[r²SCAN] TeSe2 in C2: calculated Eg = 1.15 eV
[PBEsol] LaYGaSi in F-43m: formation enthalpy = -0.55 eV per atom
[SG4] trigonal BaMg₅P₄ in P3̄m1: mean atomic volume = 21.6 Å³/atom
[PBEsol] GaAl3N3P in Cm (remark: without LO-TO splitting): highest-frequency Γ mode without LO–TO splitting = 638 cm-1
[HSE06] tetragonal CuAlSnTe₄ in I4̄: mean atomic volume = 31.8 Å³/atom
[HSE06] tetragonal Y₂IrIn in P4/mmm: N(E) within ~0.2 eV of EF = 0.609 states/eV per atom
[MACE-MPA-0 (machine-learned potential)] Nb₂CSb MAX phase: formation enthalpy = -0.46 eV per atom
[PBEsol] tetragonal KNbO₃ in P4mm, +2% uniaxial strain along [001], other dimensions held: minimum optical phonon frequency ω_min at the Γ point (imaginary modes negative) = -88.88 cm-1, ε∞ (isotropic average) = 5.533, static refractive index n(0) averaged over directions = 2.352, extraordinary minus ordinary refractive index = -0.282 [expt.: unstrained KNbO3 (Amm2): electronic permittivity 4.5 (single crystal, at 1060 nm, square of refractive index at 1.06 um), refractive index 2.2 (single crystal, at 633 nm); unstrained KNbO3 (orthorhombic, Amm2): size of the birefringence 0.1789 (single crystal, at 532 nm)]
[PBEsol] SrAgPt2Sn in I-4m2: formation enthalpy = -0.54 eV per atom
[r²SCAN] cubic Hf₃ZrCN₃ in Pm3̄m: N(E) within ~0.2 eV of EF = 0.269 states/eV per atom
[HSE06] rhombohedral Cd₅Se₃Te₂ in R3m: calculated Eg = 0.99 eV [expt.: CdSe0.6Te0.4 (hexagonal, P63mc): band gap 1.55 eV (film, optical absorption)]
[r²SCAN] cubic TiS2 in Fd-3m: arithmetic mean of the Voigt and Reuss shear moduli = 34.25 GPa, Young's modulus (Voigt–Reuss–Hill average) = 84.88 GPa, c11 = 87.17 GPa, c12 = 37.74 GPa, c44 = 42.62 GPa, Poisson's ratio (Voigt–Reuss–Hill average) = 0.239
[PBEsol+DMFT] tetragonal CuO in P4₂/mmc, +1.5% biaxial strain in the (100) plane: maximum long-time d-shell magnetic moment in the paramagnetic phase = 0.846 μB, maximum instantaneous local moment of a d shell = 0.945 μB
[r²SCAN] triclinic GePb₂Si₂C₄Sn in P1, -0.5% uniaxial strain along [001] (remark: without LO-TO splitting): highest-frequency Γ mode without LO–TO splitting = 738 cm-1
[PBEsol] tetragonal Ta₂Mo₃ in I4/mmm: formation enthalpy = -0.19 eV per atom
[PBEsol] orthorhombic NbRu₇ in Cmm2 (remark: without LO-TO splitting): highest-frequency Γ mode without LO–TO splitting = 254 cm-1
[DD-r²SCANH] trigonal SrZrF₆ in P312: calculated smallest valence-to-conduction band gap at the same k-point = 13.49 eV
[r²SCAN] orthorhombic YNiAl₂ in Cmcm: density = 4.720 g/cm3, average distance from each atom to its closest neighbor = 2.539 Å, lattice constant a = 4.028 Å, b-axis lattice constant = 10.30 Å, unit-cell parameter c = 6.837 Å, Y-site bond length averaged over the 13 nearest neighbours = 3.148 Å
[r²SCAN] monoclinic Cu₅In in C2/m, +3% biaxial strain in the (001) plane: mean atomic volume = 13.5 Å³/atom
[r²SCAN] triclinic Mg₄SnGe₃N₈ in P1: formation enthalpy = -0.66 eV per atom
[PBEsol] tetragonal Co₂ZrGe₂ in I4/mmm: mean atomic volume = 14.2 Å³/atom
[LDA] trigonal ScInAlN₃ in P3̄m1: formation enthalpy = -1.23 eV per atom
[r²SCAN] TiS in P63/mmc: minimum optical phonon frequency ω_min at the Γ point (imaginary modes negative) = 244.5 cm-1
[r²SCAN+rVV10] h-BN in P6₃/mmc, -1.5% uniaxial strain along [1-100]: lattice constant a = 2.475 Å, density = 2.359 g/cm3, average distance from each atom to its closest neighbor = 1.428 Å, d_min(B–first shell) = 1.428 Å, maximum distance from B to its first-shell neighbors = 1.439 Å, average lateral strain = 0.180 % [expt.: unstrained BN (graphite-like, P63/mmc): density 2.25 g/cm³ (crystal specific gravity); unstrained BN (hexagonal (h-BN), P63/mmc): a = 2.504, c = 6.661 Å]
[M11-L] orthorhombic NOF in P2₁2₁2₁: calculated smallest valence-to-conduction band gap at the same k-point = 3.609 eV
[r²SCAN+rVV10] monoclinic Zr₂NiPb in P2₁/m: formation enthalpy = -0.33 eV per atom
[HSE06] orthorhombic Sr₂Bi₃ in Immm: calculated Eg = 0.00 eV
[r²SCAN] hexagonal Mn₃Ge, +2.4% biaxial strain in the (11-20) plane, other dimensions held: N(E) within ~0.2 eV of EF = 0.778 states/eV per atom, spin polarization ratio near the Fermi energy = -42.43 %, largest atomic spin magnetic moment = 3.733 μB, strain energy = 7.354 meV atom⁻¹, mean in-plane stress σ∥ (positive = tensile) = 3.290 GPa [expt.: unstrained Mn3Ge (hexagonal, breathing kagome, P63/mmc): ordered moment 2.2 μB (for Mn, 10 K, polarized neutron diffraction)]
[LDA+U] orthorhombic K₂VI₃F in Immm: net magnetic moment μ = 0.43 μ_B/atom
[N12] Ti3Mo3AgCu in R3: mean atomic volume = 15.3 Å³/atom
[GFN1-xTB (tight binding)] Ga9NAs8 in P31m: arithmetic mean of the Voigt and Reuss shear moduli = 30.12 GPa, Young's modulus (Voigt–Reuss–Hill average) = 77.26 GPa, c11 = 103.9 GPa, c12 = 40.67 GPa, c13 = 33.04 GPa, c33 = 112.2 GPa
[HSEsol] orthorhombic Eu₂Pd₄AsP₃ in Amm2: net magnetic moment μ = 1.37 μ_B/atom